First-principles data

compound	space group	case	functional	remark	result	experiment
delafossite LaCuO2	R-3m	Zn substituting for Cu, 12.5% Zn	PBEsol0	-	calculated largest energy gap near the Fermi level 2.893 eV; calculated energy of the lowest unoccupied state relative to the highest occupied state 0.889 eV; total magnetic moment per cell 1 μB; maximum site-projected spin moment 0.111 μB	-
ordered MoS₁.₂₅Se₀.₇₅	P3m1, no. 156	neutral Se monovacancy (site 1 of 3), 36-atom simulation cell	GFN1-xTB (tight binding)	doubtful: it relaxed to a cell whose proportions differ from the given one's by over 8%	calculated largest energy gap near the Fermi level 0.537 eV; calculated energy of the lowest unoccupied state relative to the highest occupied state 0.537 eV	-
1T-hafnium disulfide	P3̄m1, no. 164	Ti substituting for Hf, substituted fraction x = 1/9	HSE06+D3(BJ)	-	calculated largest energy gap near the Fermi level 1.416 eV; calculated energy of the lowest unoccupied state relative to the highest occupied state 1.416 eV	undoped HfS2 (P-3m1): band gap = 1.96 eV (indirect)
GaAlO₃	P1, no. 1	neutral Ga monovacancy (6-fold site), 30-atom simulation cell	DFT-PBEsol	-	calculated largest energy gap near the Fermi level 3.333 eV; calculated energy of the lowest unoccupied state relative to the highest occupied state 0.000 eV	GaAlO3 (alloy, R-3c): band gap = 6.45 eV (film, XPS energy-loss onset)
Al2PAs	R3m	under +1.2% of biaxial strain in the (0001) plane ({111} on the underlying cubic axes)	r2SCANh	-	calculated largest energy gap near the Fermi level 2.301 eV; calculated energy of the lowest unoccupied state relative to the highest occupied state 2.301 eV	-
Mg7ZnO8	P2/m	neutral O vacancy (site 1 of 4), 32-atom cell	DFT-PBE	-	calculated largest energy gap near the Fermi level 1.380 eV; calculated energy of the lowest unoccupied state relative to the highest occupied state 1.380 eV	-
WMoS₃Se	P3m1, no. 156	-	DFT (LDA)	-	calculated largest energy gap near the Fermi level 0.419 eV; calculated energy of the lowest unoccupied state relative to the highest occupied state 0.419 eV	-
ordered Si₀.₅Ge₀.₅	P3m1, no. 156	-	DFT-HSE06	-	calculated largest energy gap near the Fermi level 1.171 eV; calculated energy of the lowest unoccupied state relative to the highest occupied state 1.171 eV	Si0.5Ge0.5 (alloy, amorphous): optical gap = 1.43 eV (film, hydrogenated a-Si,Ge:H, about 50 at.% Ge, magnetron sputtered, Tauc plot)
ordered In₀.₅Ga₀.₅S	-	Pb substituting for Ga in a sheet, substituted fraction x = 1/9	DFT-r2SCAN	-	calculated largest energy gap near the Fermi level 0.922 eV; calculated energy of the lowest unoccupied state relative to the highest occupied state 0.303 eV	-
NaLiTa₂O₆	R3, no. 146	-	HSE06@PBE	-	calculated largest energy gap near the Fermi level 5.178 eV; calculated energy of the lowest unoccupied state relative to the highest occupied state 5.178 eV	-
FeTeSe	Pmn2₁, no. 31	-	DFT-HSE06	-	calculated largest energy gap near the Fermi level 1.382 eV; calculated energy of the lowest unoccupied state relative to the highest occupied state 1.382 eV	-
magnesiochromite (magnesium chromite)	-	neutral Cr on the Mg site, 28-atom simulation cell	DFT-PBE	not the ground state; doubtful	calculated largest energy gap near the Fermi level 0.334 eV	MgCr2O4 (Fd-3m): band gap = 3.47 eV (nanostructure, UV-vis absorbance)
MgCdSn2O6	R3	Ag substituting for Mg, 1 in 4	mBJ	-	calculated largest energy gap near the Fermi level 1.729 eV; calculated energy of the lowest unoccupied state relative to the highest occupied state 0.000 eV	-
ordered Sn₀.₅Ge₀.₅O₂	Cmmm, no. 65	neutral O monovacancy (next to 2 Ge and 1 Sn), 24-atom simulation cell	DFT-HSE06	-	calculated largest energy gap near the Fermi level 2.774 eV; calculated energy of the lowest unoccupied state relative to the highest occupied state 2.774 eV	-
Bi₂InSbTe₆	-	two-dimensional structure	PBE+D3(BJ)	-	calculated largest energy gap near the Fermi level 0.584 eV; calculated energy of the lowest unoccupied state relative to the highest occupied state 0.584 eV	-
ordered GeSe₀.₇₅Te₀.₂₅	-	two-dimensional structure	DFT (LDA)	doubtful: the k-mesh, or the interpolation on it, may be too coarse	calculated largest energy gap near the Fermi level 0.754 eV; calculated energy of the lowest unoccupied state relative to the highest occupied state 0.754 eV	-
indium(I) chloride	Cmcm, no. 63	-	PBE0	-	calculated largest energy gap near the Fermi level 1.770 eV; calculated energy of the lowest unoccupied state relative to the highest occupied state 1.770 eV	-
alpha-alumina	-	-	PBE0+D4	-	calculated largest energy gap near the Fermi level 8.436 eV; calculated energy of the lowest unoccupied state relative to the highest occupied state 8.436 eV	band gap = 8.8 eV (α (sapphire))
W2Mo2S7Se	P3m1	P substituting for S (site 2 of 7), 1 in 28	DFT (LDA)	-	calculated largest energy gap near the Fermi level 0.263 eV; calculated energy of the lowest unoccupied state relative to the highest occupied state 0.000 eV	-
In₂GaAlO₆	Cm, no. 8	neutral O monovacancy (site 1 of 6), 30-atom simulation cell	DFT-PBEsol	-	calculated largest energy gap near the Fermi level 1.653 eV; calculated energy of the lowest unoccupied state relative to the highest occupied state 1.653 eV	-
Cd₂As₃I	C2/c, no. 15	Te substituting for I, substituted fraction x = 1/6	DFT-PBE	-	calculated largest energy gap near the Fermi level 0.732 eV; calculated energy of the lowest unoccupied state relative to the highest occupied state 0.000 eV	-
MgPbSSe	R3m	Cl substituting for Se, 25% Cl	B3LYP	doubtful: the moment doesn't fit the electron count, so bands are partly filled on this k-mesh	calculated largest energy gap near the Fermi level 0.542 eV; calculated energy of the lowest unoccupied state relative to the highest occupied state 0.000 eV; total magnetic moment per cell 0.750 μB; maximum site-projected spin moment 0.069 μB	-
ordered AlSe₀.₇₅S₀.₂₅	P3m1, no. 156	neutral Al monovacancy (site 2 of 4), 32-atom simulation cell	r2SCAN+rVV10	doubtful: the moment doesn't fit the electron count, so bands are partly filled on this k-mesh	calculated largest energy gap near the Fermi level 0.858 eV; calculated energy of the lowest unoccupied state relative to the highest occupied state 0.000 eV	-
thiospinel magnesium thiochromite	-	-	DFT-PBEsol	-	calculated largest energy gap near the Fermi level 0.684 eV; calculated energy of the lowest unoccupied state relative to the highest occupied state 0.684 eV	-